Relaxed structures from a DFT study of ZnO (P63mc) with Mn on 1.39% of the Zn sites (5.9×10²⁰ cm⁻³); periodic array of neutral dopants, at the undoped r2SCAN lattice

They can include metastable forms, forms that only their symmetry keeps from distorting, and reference structures, such as a clean host or a free molecule. Many lattices were held, and may come from another functional.

A doped cell (1 Mn, 72 O and 71 Zn atoms, net moment 5 μB), relaxed in r2SCAN on the undoped crystal's lattice:
144
Lattice="-9.7064 -5.604 0 -9.7064 5.604 0 0 0 -15.6349" pbc="T T T"
Zn -14.56 -0.934 -15.633
Zn -8.089 -0.934 -15.633
O -12.941 -3.735 -13.658
O -9.708 -3.735 -13.658
O -6.473 -3.737 -13.658
O -14.56 -0.934 -13.654
O -11.324 -0.932 -13.658
O -8.089 -0.934 -13.654
O -4.854 -0.936 -13.658
O -12.944 1.868 -13.658
O -9.705 1.868 -13.658
O -6.469 1.867 -13.658
O -8.088 4.668 -13.658
O -1.618 -0.934 -13.6
Zn -11.324 -4.659 -13.013
Zn -8.091 -4.671 -13.031
Zn -12.941 -1.866 -13.029
Zn -9.707 -1.866 -13.029
Zn -6.472 -1.87 -13.029
Zn -3.245 -1.873 -13.013
Zn -14.562 0.934 -13.029
Zn -11.324 0.937 -13.031
Zn -8.087 0.934 -13.029
Zn -4.851 0.933 -13.031
Zn -9.697 3.731 -13.013
Zn -6.47 3.734 -13.029
O -8.089 -4.67 -11.052
O -12.942 -1.868 -11.052
O -9.706 -1.868 -11.052
O -6.471 -1.868 -11.052
O -14.56 0.934 -11.052
O -11.324 0.934 -11.052
O -8.088 0.934 -11.052
O -4.853 0.934 -11.052
O -6.47 3.736 -11.052
O -11.324 -4.664 -11.037
O -3.24 -1.871 -11.037
O -9.702 3.733 -11.037
Zn -9.703 -3.733 -10.419
Zn -6.471 -3.736 -10.426
Zn -17.791 -0.932 -10.419
Zn -14.56 -0.934 -10.425
Zn -11.324 -0.934 -10.426
Zn -8.089 -0.934 -10.425
Zn -4.857 -0.932 -10.419
Zn -1.618 -0.934 -10.424
Zn -12.942 1.863 -10.419
Zn -9.706 1.863 -10.419
Zn -6.471 1.868 -10.426
Zn -3.239 1.871 -10.419
O -9.706 -3.735 -8.442
O -6.471 -3.736 -8.448
O -14.56 -0.934 -8.447
O -11.324 -0.934 -8.448
O -8.089 -0.934 -8.447
O -4.854 -0.934 -8.442
O -1.618 -0.934 -8.444
O -12.942 1.867 -8.442
O -9.706 1.867 -8.442
O -6.471 1.868 -8.448
O -3.236 1.869 -8.442
O -8.088 4.67 -8.442
Zn -8.087 -4.669 -7.819
Zn -12.942 -1.866 -7.819
Zn -9.707 -1.866 -7.819
Zn -6.472 -1.869 -7.819
Zn -3.235 -1.868 -7.818
Zn -14.561 0.933 -7.819
Zn -11.324 0.932 -7.819
Zn -8.087 0.933 -7.819
Zn -4.855 0.935 -7.819
Zn -1.618 0.933 -7.818
Zn -9.707 3.736 -7.818
Zn -6.47 3.735 -7.819
O -8.087 -4.669 -5.843
O -12.942 -1.866 -5.843
O -9.707 -1.866 -5.843
O -6.473 -1.869 -5.843
O -3.235 -1.868 -5.838
O -14.562 0.933 -5.843
O -11.324 0.932 -5.843
O -8.087 0.933 -5.843
O -4.855 0.935 -5.843
O -1.618 0.933 -5.838
O -9.707 3.736 -5.838
O -6.469 3.735 -5.843
Zn -9.704 -3.734 -5.219
Zn -6.471 -3.736 -5.213
Zn -17.792 -0.933 -5.219
Zn -14.56 -0.934 -5.214
Zn -11.324 -0.934 -5.213
Zn -8.089 -0.934 -5.214
Zn -4.856 -0.933 -5.219
Zn -1.618 -0.934 -5.21
Zn -12.942 1.865 -5.219
Zn -9.706 1.865 -5.219
Zn -6.471 1.868 -5.213
Zn -3.238 1.87 -5.219
O -9.7 -3.732 -3.242
O -6.47 -3.736 -3.235
O -17.789 -0.931 -3.242
O -14.56 -0.934 -3.238
O -11.324 -0.935 -3.235
O -8.089 -0.934 -3.238
O -4.86 -0.931 -3.242
O -1.618 -0.934 -3.226
O -12.942 1.861 -3.242
O -9.706 1.861 -3.242
O -6.472 1.868 -3.235
O -3.242 1.872 -3.242
Zn -11.324 -4.657 -2.625
Zn -8.088 -4.67 -2.609
Zn -12.943 -1.866 -2.609
Zn -9.706 -1.866 -2.609
Zn -6.473 -1.868 -2.609
Zn -3.247 -1.875 -2.625
Zn -14.561 0.932 -2.609
Zn -11.324 0.933 -2.609
Zn -8.087 0.932 -2.609
Zn -4.854 0.934 -2.609
Zn -9.695 3.729 -2.625
Zn -6.469 3.736 -2.609
O -11.324 -4.61 -0.652
O -3.288 -1.898 -0.652
O -9.654 3.706 -0.652
O -8.092 -4.672 -0.628
O -16.165 -1.873 -0.631
O -12.943 -1.855 -0.631
O -9.705 -1.855 -0.631
O -6.483 -1.873 -0.631
O -14.57 0.926 -0.631
O -11.324 0.938 -0.628
O -8.078 0.926 -0.631
O -4.85 0.932 -0.628
Zn -12.949 -3.719 -0.003
Zn -9.7 -3.719 -0.003
Zn -6.474 -3.738 -0.002
Zn -17.777 -0.937 -0.003
Zn -11.324 -0.931 -0.002
Zn -4.871 -0.937 -0.003
Mn -1.618 -0.934 -0.007
Zn -12.953 1.853 -0.003
Zn -9.695 1.853 -0.003
Zn -6.468 1.866 -0.002
